| compound | symmetry | system | functional | remark | result | experiment |
|---|---|---|---|---|---|---|
| LaIr₂B₂C | I4/mmm | - | MS-PBEl | - | E_f -0.6 eV atom⁻¹ | - |
| ordered HgSe₀.₂₅S₀.₇₅ | Amm2 | - | HSE | - | calculated band gap 0.3 eV | - |
| vacancy-ordered double perovskite rubidium hexachlorostannate(IV) | - | - | PET-MAD-S 1.6 (machine-learned potential) | - | atomic volume 29 A^3/atom | volume = 28.94 Å³/atom (diffraction) |
| Mg₃PdAl₃Ge₂ | P6̄2m | - | GGA-PBEsol | - | lowest optical phonon frequency at Γ (imaginary shown as negative) 112.4 cm⁻¹; basal-plane resistivity due to electron-phonon scattering at 300 K 15.78 micro-ohm cm; phonon resistivity ρph parallel to c at T = 300 K 9.707 micro-ohm cm; λ 0.231; electron mean free path (EMFP) at 300 K 18.04 nm | - |
| AuIn | P-1 | - | HSE | - | electronic DOS in a window of about ±0.2 eV centered on the Fermi energy 0.262 states/eV per atom; average electron speed at the Fermi level 11.96 10⁵ m/s | - |
| CaMgTe2 | R-3m | - | GGA-PBEsol | - | C13 29.77 GPa; C33 77.39 GPa; C44 30.01 GPa; ν_VRH 0.254; aggregate compressional wave velocity VP 4.161 km/s; polycrystalline transverse sound velocity 2.391 km/s | - |
| BaIrAsO6 | P312 | - | PBEsol+SOC | - | magnetic moment per atom 0.0 μ_B/atom | - |
| W₄Nb₃Mo | Cm | - | N12 | - | atomic volume 16 A^3/atom | - |
| Ca3Cd2As4 | C2/m | on the lattice of Ca3Cd2P4 | GAM | - | electronic DOS in a window of about ±0.2 eV centered on the Fermi energy 0.162 states/eV per atom | - |
| Cd₂InPN₄ | Pmn2₁ | - | GGA-PBEsol | - | E_f -0.1 eV atom⁻¹ | - |
| Ti2WZn | Fm-3m | - | GGA-PBEsol | - | ν_VRH 0.357; aggregate compressional wave velocity VP 5.002 km/s; polycrystalline transverse sound velocity 2.357 km/s; elastic Debye temperature θD 318.9 K | - |
| VFeRhPt | Pmmm | uniaxial [001] strain of +0.5% | optB88-vdW | doubtful | electronic DOS in a window of about ±0.2 eV centered on the Fermi energy 0.563 states/eV per atom; average electron speed at the Fermi level 3.593 10⁵ m/s; spin polarization near EF -69.00 %; maximum local spin moment 2.693 Bohr magnetons | - |
| Ca₄Cu₃AuGa₂ | Cm | (001) biaxial strain, ε = +2% | rev-vdW-DF2 | - | electronic DOS in a window of about ±0.2 eV centered on the Fermi energy 0.532 states/eV per atom | - |
| As₅P₃ | P1 | - | PET-OMat-S (machine-learned potential) | doubtful: it includes the strain energy of another functional's geometry | E_f 0.1 eV atom⁻¹ | - |
| W₂Ni | Cmmm | - | r²SCAN | without LO-TO splitting | highest-frequency Γ mode without LO–TO splitting 225 cm⁻¹ | - |
| tetraarsenic triselenide (As₄Se₃) | R3̄m | uniaxial [11̄00] strain of -0.75% | r2SCAN+D3(BJ) | - | lowest optical phonon frequency at Γ (imaginary shown as negative) 24.79 cm⁻¹ | - |
| Hf₂ZrVN₂ | Pm | - | GGA-PBEsol | - | lowest optical phonon frequency at Γ (imaginary shown as negative) 69.84 cm⁻¹; λ 0.326; electron mean free path (EMFP) at 300 K 5.087 nm | - |
| ScRuCo2C | P4/mmm | -2% biaxial strain in the (001) plane | HSE | - | electronic DOS in a window of about ±0.2 eV centered on the Fermi energy 0.268 states/eV per atom; spin polarization near EF 28.93 %; maximum local spin moment 1.612 Bohr magnetons | - |
| Ca3BN3 | P4/mmm | - | GGA-PBEsol | - | lowest optical phonon frequency at Γ (imaginary shown as negative) 106.5 cm⁻¹ | - |
| ScCuS2 | R-3m | - | r²SCAN | - | atomic volume 22 A^3/atom | ScCuS2 (P3m1): volume = 18.40 Å³/atom (diffraction) |
| SrPdZnGa | R3m | - | r2SCAN+rVV10 | - | calculated band gap 0.0 eV | - |
| TiNbAl | Imm2 | - | MACE-MPA-0 (machine-learned potential) | - | Voigt–Reuss–Hill shear modulus 56.40 GPa; Young's modulus (Voigt–Reuss–Hill average) 149.6 GPa; ν_VRH 0.326; aggregate compressional wave velocity VP 6.322 km/s; polycrystalline transverse sound velocity 3.213 km/s; elastic Debye temperature θD 417.0 K | - |
| orthorhombic silicon(IV) selenide | - | external pressure of 2 GPa | HSE06+D3(BJ) | - | calculated minimum direct energy gap 2.731 eV | - |
| LiBaAgVSe₄ | I4̄ | - | HSE | doubtful | calculated band gap 1.0 eV | - |
| RuNiP | F4̄3m | - | SevenNet-0 (machine-learned potential) | - | maximum phonon frequency at Γ (simulation cell) 370.9 cm⁻¹ | - |
| HgBe₄SSe₄ | R3m | - | GGA-PBEsol | - | atomic volume 18 A^3/atom | - |
| tetragonal perovskite barium titanium oxide | - | - | MACE-MPA-0 (machine-learned potential) | - | E_f -3.2 eV atom⁻¹ | formation enthalpy = -1659.8 kJ/mol, or -3.4405 eV/atom (298 K) |
| Lu2AlGaN4 | C2/m | - | r²SCAN | - | atomic volume 11 A^3/atom | - |
| CaLaNiCu | Amm2 | -3% uniaxial strain along [001] | GGA-PBEsol | - | electronic DOS in a window of about ±0.2 eV centered on the Fermi energy 0.736 states/eV per atom; average electron speed at the Fermi level 3.546 10⁵ m/s; total energy per atom referenced to zero strain 2.753 meV atom⁻¹; uniaxial tensile stress (negative in compression) -1.329 GPa | - |
| AgInSTe | I212121 | - | r2SCAN+D3(BJ) | doubtful: it includes the strain energy of another functional's geometry | E_f -0.4 eV atom⁻¹ | - |
| ferroelectric lithium metatantalate | R3c | (101̄0) biaxial strain, ε = +1.6% | r²SCAN | - | atomic volume 11 A^3/atom | unstrained LiTaO3 (R3c): volume = 10.57 Å³/atom (293 K, diffraction) |
| WMoIrRu | Pmmm | - | PET-OMat-S (machine-learned potential) | - | atomic volume 15 A^3/atom | - |